Calculated properties

SrCaSiSe2S2 [Pnma] by an estimate of Eu²⁺'s light (r2SCAN+U ΔSCF and a learned potential's force constants) → estimated energy difference between the Eu(II) absorption and emission maxima 0.29 eV, estimated Eu²⁺ emission bandwidth at 300 K 211 meV
BaGe2Ni [Cmcm, orthorhombic] by r²SCAN → density ρ 6.51 g cm⁻³, energy above the convex hull of competing phases 98 meV atom⁻¹, cohesion energy 4.08 eV per atom, DOS at EF 0.64 per eV per atom
tetragonal ErO4P by r2SCAN, with faces that a learned potential relaxed and DFT didn't → energy of formation of a 5 nm nanocrystal based on surface slabs optimised with an ML potential instead of DFT -3.226 eV per atom
Se4SnSr3 [I4132, cubic] by r2SCAN+rVV10 → E_f -1.9 eV per atom
Si: the Si(001) surface with 1 C, 3 O and 2 H added, structure 8f51b5 by our DFT code (PBEsol) → net change in energy since the start -4.87 eV
RhPb2 [I4/mcm] by r2SCAN+rVV10 → total magnetic moment per atom 0.0 μB/atom
Ag2Cs2S4Sn [P2/c, monoclinic] by r²SCAN → density ρ 4.35 g cm⁻³, energy above the convex hull of competing phases 33 meV atom⁻¹, cohesion energy 3.24 eV per atom; vs experiment: Ag2Cs2S4Sn (orthorhombic): density = 4.796 g/cm³ (calculated from X-ray cell)
Be3Li2N4Si [P-3m1, trigonal] by r²SCAN → volume per atom 8 Å³/atom
WS2 with Nb impurities at 10^18 cm⁻³, grown at 1100 °C under conditions corresponding to 0.65 on a scale from anion-poor (0) to anion-rich (1) by our DFT code (r2SCAN) (remark: in holes, at the solubility limit) → doping limit in cm⁻³ (log10) 20.78
AlLuO3 [R3c, rhombohedral] by r2SCAN+rVV10 → E_f -3.6 eV per atom
HfN on nitride planes Al·Al·Al·Al·Al·Al·Al·Al·Al·Al on GaN at −2% strain, Al in channel plane 6 by our DFT code (PBE) (remark: planes in order from the GaN) → buckling of the flattest nitride plane 0.60 Å, depth of the two-dimensional electron gas 12.8 Å, energy spacing of the quantised sub-bands 0.200 eV
FeB-type CuGd by r²SCAN (remark: the magnetic order is undecided) → site magnetic moment (max.) 7.28 μ_B, spontaneous magnetization 2.09 T, unsigned degree of spin polarisation at EF 22 %, E(lowest non-FM order) − E(FM) 1 meV per magnetic atom
HfS3Zn [Pnma, orthorhombic], P atom occupying a S lattice site (P_S) by the study of a defect (r2SCAN, against HSE06's band edges) → ΔHf of the defect at EF = E_VBM + Eg/2 in its most favorable growth limit 1.15 eV
orthorhombic GeS [Pnma], (100) surface by band alignment in G0W0 (on r2SCAN's bands) → ionization energy (G0W0) 5.56 eV, one-shot GW electron affinity at the most stable facet 3.73 eV; vs experiment: GeS (Pnma): electron affinity = 4.11 eV (photoemission ionisation energy minus band gap); GeS (orthorhombic (GeS-type, Pnma)): ionisation energy = 5.7 eV (photoemission)
Ge in Al40Ga6B2N48 at −1.5% strain by our DFT code (r2SCAN, Freysoldt) → depth of the (+/−) level 0.198 eV, correlation energy (U) -0.0836 eV
InSe: monolayer InSe with 3 S added and 1 Se removed, structure 364dbe by our DFT code (PBEsol) → net change in energy since the start -1.93 eV
ordered CsI0.5Br0.5 [P4/mmm, tetragonal] by r2SCAN+rVV10 → E_f -1.9 eV per atom
CoCsSn4 [I4/mcm, tetragonal], (001)-oriented surface, without spin polarization by GGA-PBE → work function 1.3 eV
C15 V2Zr [Fd-3m, cubic], (100)-oriented surface by r²SCAN → surface energy per unit area 2.1 J/m²
Pd(111)-supported Pd3Au at a temperature of 250 °C by VASP (RPBE) → minimum energy change for swapping with a second-layer atom 0.37 eV, CO adsorption energy E_ads -1.59 eV, metal–CO stretching frequency for on-top CO 434 cm^-1, atop CO C-O stretch 2066 cm^-1
BaGa6La3 [Amm2, orthorhombic] by r²SCAN → total magnetic moment per atom 0.0 μB/atom
H6LiMg2Mn [Fm-3m, cubic] by r²SCAN → E_f -0.3 eV per atom
threefold-coordinated oxygen vacancy adjacent to La in polar HfO2 at Δμ(O) = −3.8 eV by HSE (remark: Fermi level 2 eV below the conduction edge) → formation energy E_f 2.37 eV
L10 PtZn [P4/mmm, tetragonal], (101)-oriented surface by GGA-PBE → work function 5.0 eV